Simulation summary

In experiments on LiZnAs (zincblende, F-43m) at ambient pressure, the static permittivity is 10. Calculations on Nowotny–Juza lithium zinc arsenide (at 3 GPa) with PBEsol (remark: doubtful) yield a static relative permittivity of 16.4.
With DD-PBE0, we obtain for strontium molybdate (SrMoO4) in C2/c, no. 15 (on the lattice of HgMoO4) a computed electronic band gap of 5.40 eV.
With r2SCAN+SOC, we obtain for In2Al2N3As in Pm, no. 6 (-3% biaxial strain in the (001) plane, other dimensions held) a DOS within ~0.2 eV of EF of 0.106 states/eV per atom, an elastic strain energy of 27.24 meV per atom and an average in-plane stress (σxx + σyy)/2 (tensile > 0) of -10.12 GPa.
Experimentally, Ba2CdTeO6 (I4/m) has a band gap of 3.3 eV (powder, diffuse reflectance). Calculations on double perovskite Ba2CdTeO6 with LDA yield a computed minimum direct band gap of 1.032 eV.
With SevenNet-l3i5 (machine-learned potential), we obtain for PbGeP2 in I-42d, no. 122 (on the lattice of CdGeP2) (remark: without LO-TO splitting) an ω_max(Γ) of 400 cm-1.
Calculations on vanadium iridium germanide (VIrGe) in F-43m, no. 216 with mTASK yield an electron effective mass m* of 0.46 m₀.
With SCAN, we obtain for iridium platinum germanide (IrPtGe) in F-43m, no. 216 (remark: doubtful: it includes the strain energy of another functional's geometry) an E_form of -0.37 eV atom⁻¹.
With AFQMC, we obtain for AsSeI in P2_1/m, no. 11 an E_coh of 2.503 eV atom⁻¹.